We ran r2SCANh on AcScTeO₆ (P312) (+2% [0001] uniaxial strain, lateral dimensions fixed) and found that its calculated smallest direct gap is 4.606 eV, its energy relative to the unstrained cell is 2.894 meV/atom and its uniaxial stress, positive in tension is 3.147 GPa. We ran r²SCAN on CsKAuSb (P21/m) and found that its formation energy is -0.63 eV per atom. We ran DFT-LDA on A15 Ta3Au (Pm-3n) (+1% uniaxial strain along [001]) and found that its density of states within about 0.2 eV of the Fermi level is 1.428 states/eV per atom. We ran PET-OMAD-S (machine-learned potential) on Ca3Bi2 (P-3m1) and found that its formation energy is -0.88 eV per atom. As measured, it has a formation enthalpy of -448 kJ/mol, or -0.928 eV/atom (La2O3 type (D5_2), 298 K). When magnesium orthogermanate (Fd3̄m) is calculated with r²SCAN, the volume is 10.0 Å³ per atom. Experiment gives it a volume of 10.01 Å³/atom (diffraction). We ran WC on ordered NaAl₀.₅Ga₀.₅Te₂ (I4̄2m) and found that its volume is 27.8 Å³ per atom. When CsKOsO₄ (I4̄) (with the lattice vectors of CsRbOsO₄) is calculated with r²SCAN, the lowest optical phonon at the zone centre (negative if imaginary) is 56.72 cm⁻¹, the mean electronic relative permittivity is 2.314 and the long-wavelength refractive index (mean over directions) is 1.521. We ran r2SCAN+D3(BJ) on ordered Hf₀.₅Zr₀.₅SeTe (P3̄m1) and found that its density of states within about 0.2 eV of the Fermi level is 0.212 states/eV per atom. When Ca₄MgSe₅ (R3̄m) is calculated with HSE, the electron effective mass is 0.41 electron masses. When BaNiGa (P6̄m2) is calculated with r²SCAN, the formation energy is -0.23 eV per atom. We ran HSE on RuIr7 (Fm-3m) and found that its bulk modulus is 393 GPa. When Ag3AuSe2 (R-3c) (on the lattice of Na3AuSe2) is calculated with WC, the calculated smallest direct gap is 0.952 eV. Measurements on unstrained Ag3AuSe2 (I4132) find a band gap of 0.9 eV (powder, diffuse reflectance). When ordered Sr₀.₅Ca₀.₅O (Pnma) is calculated with GGA-PBEsol (remark: without LO-TO splitting), the highest zone-center phonon is 564 cm⁻¹. When ordered In₀.₆₂₅Al₀.₃₇₅P (R3m) is calculated with r²SCAN, the lattice constant a is 4.059 Å, the lattice constant c is 79.78 Å, the density is 3.951 g/cm³ and the mean distance to the nearest neighbour is 2.452 Å. We ran r2SCAN-L on Ga5Al3N6As2 (P3m1) (remark: doubtful: it includes the strain energy of another functional's geometry) and found that its formation energy is -0.53 eV per atom. When SrBi₂O₆ (P3̄1m) is calculated with SG4, the mean electronic relative permittivity is 4.388 and the long-wavelength refractive index (mean over directions) is 2.095. We ran mBJ on stannite-type copper zinc germanium selenide (shear strain of +1.8% between the [001] and [100] directions) and found that its calculated smallest direct gap is 0.461 eV. Experimentally, unstrained Cu2ZnGeSe4 (I-4) has a band gap of 1.38 eV (powder, diffuse reflectance). When ordered InGaTe₀.₅Se₂.₅ (Cm) is calculated with PET-OMat-S+D3(BJ) (machine-learned potential), the formation energy is -0.49 eV per atom. When YInO3 (Pnma) (+1.5% biaxial strain in the (001) plane) is calculated with CHGNet 0.3.0+D3(BJ) (machine-learned potential) (remark: without LO-TO splitting), the highest zone-center phonon is 580 cm⁻¹. As measured, unstrained YInO3 (P63cm) has a highest zone-centre phonon of 611 cm⁻¹ (powder, 295 K, Raman). When La₂SnSe₄ (C2/m) is calculated with optB88-vdW, the formation energy is -1.52 eV per atom. When ordered In₀.₂₅Ga₀.₇₅P₀.₂₅Sb₀.₅As₀.₂₅ (Pmm2) is calculated with GGA-PBEsol, the bulk modulus is 58 GPa. We ran GGA-PBEsol on ordered TiPtNiIn₀.₅Al₀.₅ (P4̄m2) (at 9 GPa) and found that its volume is 13.8 Å³ per atom. When CaAu₂Ge₂ (I4/mmm) is calculated with r2SCAN+rVV10, the formation energy is -0.47 eV per atom. When Mn4Zn3GaPb4 (Amm2) is calculated with r²SCAN (remark: not the ground state), the formation energy is 0.04 eV per atom. When Ti₂ZrN₃ (I4/mmm) is calculated with GGA-PBEsol, the formation energy is -1.90 eV per atom. We ran r²SCAN on WMoIrCo (Pmmm) (on the lattice of WMoIrPt) and found that its magnetic moment is 0.16 μB per atom. We ran rVV10 on SrO₄Br₂ (Ccce) and found that its lowest optical phonon at the zone centre (negative if imaginary) is 69.87 cm⁻¹. When BaMg₄Ga₂Pb (P4/mmm) is calculated with r²SCAN (remark: without LO-TO splitting), the highest zone-center phonon is 236 cm⁻¹. We ran HSE on RbLi₂BiBr₃Cl₃ (P1) (ε_biax = +1% in the (100) plane, all other strains zero) and found that its calculated band gap is 4.49 eV. We ran MACE-MPA-0 (machine-learned potential) on TiCrNiAl (F4̄3m) and found that its volume is 13.4 Å³ per atom. When Pb₃Si₃Ge₂ (Pmm2) is calculated with r²SCAN, the density of states within about 0.4 eV of the Fermi level is 0.195 states/eV per atom, the highest zone-centre vibration of the computed cell is 352.5 cm⁻¹ and the energy of mixing from Pb3Ge5 and Pb3Si5 in the Pmm2 structure is 18.84 meV/atom. When Y6Al2O (Fm-3m) is calculated with DFT-LDA (remark: doubtful: it includes the strain energy of another functional's geometry), the formation energy is -0.91 eV per atom.